{"formula": "perovskite LaScO₃", "case": "at the r2SCAN geometry", "xc": "DD-RSH-CAM with spin-orbit coupling", "calculated minimum direct band gap [eV]": 7.19, "expt.": "band gap 6.0 eV (onset of optical conductivity)"}
{"formula": "vacancy-ordered double perovskite Rb₂TeBr₆", "xc": "B3LYP", "calculated minimum direct band gap [eV]": 3.32}